Simulation summary

| crystal | symmetry | system | method | remark | result | experimental value |
|---|---|---|---|---|---|---|
| InAlPAs | P3m1 | - | DFT (PBEsol) | - | elastic constant C13 36.47 GPa; elastic constant C33 140.1 GPa; elastic constant C44 27.62 GPa; Poisson's ratio (Hill average) 0.288; Vickers hardness (empirical estimate) 5.163 GPa; longitudinal speed of sound in a polycrystal 5.189 km/s | - |
| trigonal Ti$_2$TaV$_3$C$_4$ | P$\bar{3}$m1, no. 164 | at 4 gigapascals | r2SCAN meta-GGA | - | net magnetic moment 0.24 μB/atom | - |
| orthorhombic Sc$_4$Ru$_3$Pd | Cmmm, no. 65 | - | GAM | - | density of states within about 0.4 eV of the Fermi level 0.688 states/eV per atom | - |
| tetragonal Ir$_3$Ru$_2$ | I4/mmm, no. 139 | - | MS-B86bl | - | density of states within about 0.2 eV of the Fermi level 0.830 states/eV per atom | - |
| monoclinic WSn$_3$S$_6$Se$_2$ | Pm, no. 6 | - | DFT-LDA | doubtful: it includes the strain energy of another functional's geometry | formation energy -0.57 eV/atom | - |
| tetragonal CsPbBr$_3$ | P4/mbm, no. 127 | uniaxial [001] strain of -3% | PET-MAD-S 1.6 (machine-learned potential) | - | volume 40.2 Å³/atom | unstrained CsPbBr3 (Pnma): volume 39.83 Å³/atom (diffraction) |
| trigonal CoRuF$_6$ | P312, no. 149 | - | DFT (PBEsol) | - | net magnetic moment 0.62 μB/atom | - |
| monoclinic Zr$_2$TiMoN$_4$ | P2/m, no. 10 | (100)-plane biaxial strain: -1.5% | r2SCAN meta-GGA | - | density of states within about 0.2 eV of the Fermi level 0.325 states/eV per atom; energy relative to the unstrained cell 7.214 meV/atom; mean in-plane stress, positive in tension -6.918 GPa | - |
| cubic K$_4$Ta$_3$NbO$_{12}$ | Im$\bar{3}$m, no. 229 | (111) plane strained biaxially by +2%, remaining dimensions unchanged | DFT (PBEsol) | - | theoretical smallest direct gap 1.831 eV | - |
| monoclinic InSeS | C2/m, no. 12 | - | r2SCAN+D3(BJ) | - | hole mass (harmonic mean over directions) 0.480 m_e; shear modulus (Hill average) 25.06 GPa; Young's modulus (Hill average) 64.22 GPa; Poisson's ratio (Hill average) 0.281 | - |
| orthorhombic RuNi$_5$ | Amm2, no. 38 | - | r2SCAN meta-GGA | doubtful | volume 11.2 Å³/atom | - |
| rhombohedral TaWCo$_3$Cu | R3m, no. 160 | - | r2SCAN meta-GGA | - | formation energy 0.03 eV/atom | - |
| CAsF5N2OS2 | P21/c, #14 | - | HSE06+D3 | doubtful | mean electron effective mass 6.53 m_e | - |
| cubic Pd$_7$Cd | Fm$\bar{3}$m, no. 225 | (110)-plane biaxial strain: -2.4% | DFT (PBEsol) | - | volume 14.7 Å³/atom | - |
| tetragonal GeS2 | I-42d | - | DFT (PBEsol) | - | shear modulus (Hill average) 14.21 GPa; Young's modulus (Hill average) 34.96 GPa; elastic constant C11 41.51 GPa; elastic constant C12 -1.38 GPa; elastic constant C13 23.27 GPa | GeS2 (amorphous): shear modulus 8.9 GPa, Young's modulus 20 GPa |
| tetragonal Sc$_4$CoCu$_3$ | P4/mmm, no. 123 | (001)-plane biaxial strain: -2.4% | HSE06 hybrid DFT | doubtful | net magnetic moment 0.06 μB/atom | - |